DFT results

V2AlB2 in Cmmm, no. 65; LDA; net moment 0.0 μB/atom
PbCdSSe(11-20) in R3m, no. 160, 8.3 Å thick; GGA-PBEsol (remark: doubtful: it includes the strain energy of another functional's geometry); surface energy 0.4 J/m2
ordered HfS1.5Se0.5 in P3m1, no. 156, neutral Se vacancy (V_Se), 24-atom simulation cell; LDA (remark: doubtful); density of states within about 0.4 eV of the Fermi level 0.318 states/eV per atom
HfTiGeSi3 in C2, (100) surface, 8.7 Å film; LDA; work function 4.2 eV
HgGa2Te4 in I-42m; r²SCAN; energy of formation -0.4 eV/atom
SnPtS4 in P2/m, no. 10; PBE+D3(BJ); mean electron mass 0.48 m_e
NbWMo in P3m1, Pb substituting for Nb, 1 in 9; GGA-PBE; density of states within about 0.4 eV of the Fermi level 0.569 states/eV per atom
Pt in Fm-3m; GGA-PBE; volume 16 Å³/atom; vs expt.: volume = 15.09 Å³/atom (diffraction)
Cs4SnPb3I12 in Pm; PBE0 (remark: doubtful: it includes the strain energy of another functional's geometry); energy of mixing from CsPbI3 and CsSnI3 in the Pnma structure 0.157 meV/atom
WZ GaAs(11-20), 4.1 Å thick; HSE06@PBE; ionization energy 5.9 eV; vs expt.: GaAs (phase not stated): ionisation energy = 5.47 eV (photothreshold)
TiSn2SiO8 in C2/m; MACE-MPA-0 (machine-learned potential); energy of formation -2.3 eV/atom
body-centered cubic Nb(111), 17.9 Å thick; r²SCAN (remark: doubtful: it includes the strain energy of another functional's geometry); surface energy 2.6 J/m2; vs expt.: Nb (Im-3m): mean surface energy = 2.1 J/m² (high temperature, printed temperature unit doubtful)